Computed values

When a sheet of ZrTiSe4 (-1.6% biaxial strain in its plane) is calculated with PBE+SOC, the work function is 5.3 eV.
When body-centered cubic Li is calculated with RPBE, the bulk modulus is 13 GPa. In experiments on it, the bulk modulus is 11.55 GPa (isothermal).
When ordered Hg₀.₂₅Cd₀.₇₅S (P3m1) is calculated with PBE+D3(BJ), the hole mass (harmonic mean over directions) is 0.230 m_e.
When Co3 Ir1 Si4 (R3) (+2% uniaxial strain along [0001]) is calculated with PBE, the energy relative to the unstrained cell is 4.180 meV/atom and the uniaxial stress, positive in tension is 5.655 GPa.
We ran MACE-MPA-0 (machine-learned potential) on sibirskite (CaHBO₃) (+2% biaxial strain in the (001) plane) and found that its energy relative to the unstrained cell is 3.152 meV/atom and its mean in-plane stress, positive in tension is 2.246 GPa.
We ran PBEsol on Ga1 Sb1 (P4/mmm) and found that its lowest optical phonon at the zone centre (negative if imaginary) is 31.73 cm⁻¹.
When Fe1 P1 Se3 (R3̄) (at 6 GPa) is calculated with PBE+D3(BJ) (remark: doubtful), the lattice constant a is 6.136 Å, the lattice constant c is 15.47 Å, the density is 6.393 g/cm³, the mean distance to the nearest neighbour is 2.296 Å, the shortest distance from Fe to its first shell of neighbours is 2.341 Å and the longest distance from Fe to its first shell of neighbours is 2.357 Å.
When Ba2SrHf3O9 (P4/mmm) is calculated with PBE, the mean electron effective mass is 0.49 electron masses.
We ran CHGNet 0.3.0+D3(BJ) (machine-learned potential) on Al1 N3 Sc2 (Immm) (+3% biaxial strain in the (001) plane, other dimensions held) and found that its energy relative to the unstrained cell is 23.55 meV/atom and its mean in-plane stress, positive in tension is 12.15 GPa.
We ran LDA on ScPbPBr2 (P-6m2) (remark: without LO-TO splitting) and found that its highest zone-center phonon frequency is 406 cm⁻¹.
When tetragonal BaTiO3 (P4mm) (at 7.5 GPa) is calculated with PET-OMat-S (machine-learned potential), the lowest optical phonon at the zone centre (negative if imaginary) is -110.9 cm⁻¹.
When Al3 Ni1 Ru2 (Cmmm) (-0.75% biaxial strain in the (001) plane) is calculated with SevenNet-l3i5 (machine-learned potential), the volume is 13 Å³ per atom.
When a sheet of TiS2 is calculated with HSEsol, the ionization potential is 6.0 eV.
When Co2 Ni1 Si6 (I4/mmm) (-1% biaxial strain in the (001) plane) is calculated with PBEsol, the density of states within about 0.2 eV of the Fermi level is 0.235 states/eV per atom, the energy relative to the unstrained cell is 1.877 meV/atom and the mean in-plane stress, positive in tension is -2.345 GPa.
When TaWMo2Si8 (I-4m2) is calculated with PBE, the volume is 14 Å³ per atom.
We ran PBE+U on Cs1 F7 Hf1 Mn1 (Cmcm) and found that its volume is 16 Å³ per atom.
We ran r2SCAN on WAl (Imma) and found that its density of states within about 0.2 eV of the Fermi level is 0.530 states/eV per atom.
We ran PBE+D3(BJ) on As1 Ga1 In1 P1 (R3m) and found that its bulk modulus is 66 GPa.
We ran PBE on Ag3 Fe3 Ga2 (Pmmm) and found that its volume is 15 Å³ per atom.
When As1 Ba1 Fe2 P1 (I4mm) is calculated with PBE, the density of states within about 0.2 eV of the Fermi level is 0.557 states/eV per atom.
We ran PBE on Fe1 Ni1 Pt1 (Imm2) and found that its volume is 13 Å³ per atom.
When As3 Bi1 Cu4 S4 (Pm) is calculated with PBEsol (remark: doubtful: the average over energy may be far from the value at the Fermi level itself, and can even change the other way), the density of states within about 0.4 eV of the Fermi level is 0.131 states/eV per atom.
When ordered Ti₀.₅Zr₀.₅N (P6̄m2) is calculated with PBE, the volume is 11 Å³ per atom.
We ran PBEsol on B4 Fe3 Ni1 (Pmn2₁) (+1.5% biaxial strain in the (100) plane) and found that its density of states within about 0.4 eV of the Fermi level is 0.639 states/eV per atom, its spin polarisation near the Fermi level is -47.33 %, its largest spin moment on one atom is 1.201 μB and its mean in-plane stress, positive in tension is 6.487 GPa.
We ran PET-OMat-S (machine-learned potential) on N1 Zr1 (P6₃/mmc) and found that its formation energy is -1.5 eV per atom. Measurements on N1 Zr1 (Fm-3m) find a formation enthalpy of -87 kcal/mol (298 K).
When Co1 Ni3 (Cmmm) (-2% biaxial strain in the (001) plane) is calculated with r2SCAN, the density of states within about 0.2 eV of the Fermi level is 0.982 states/eV per atom, the mean Fermi velocity is 3.078 10⁵ m/s, the spin polarisation near the Fermi level is -73.88 % and the largest spin moment on one atom is 1.886 μB. When unstrained Co1 Ni3 (alloy, Fm-3m) is measured, the ordered moment is 1.9 μB (for Co, neutron diffuse scattering).
When K8 O3 Se1 (Pm3̄m) is calculated with PBE+D3(BJ), the volume is 25 Å³ per atom.
When N2 Si1 Zn1 (P2₁/c) (-1% biaxial strain in the (001) plane) is calculated with SevenNet-l3i5 (machine-learned potential), the volume is 11 Å³ per atom.
We ran EAM (force field) on PdPt3 (Pm-3m) and found that its shear modulus (Hill average) is 64.11 GPa, its Young's modulus (Hill average) is 178.9 GPa, its elastic constant C11 is 343.1 GPa, its elastic constant C12 is 254.1 GPa, its elastic constant C44 is 81.92 GPa and its Poisson's ratio (Hill average) is 0.395.
When L10 CoPt (P4/mmm) is calculated with EAM (force field), the bulk modulus is 236 GPa.
We ran r2SCAN on Fe2GaP (P21) (remark: doubtful: it includes the strain energy of another functional's geometry) and found that its formation energy is -0.1 eV per atom.
When Ba1 O6 Sr1 Ti2 (R3m) (+1.5% biaxial strain in the (0001) plane) is calculated with PBEsol, the strain normal to the (0001) plane is -0.583 %.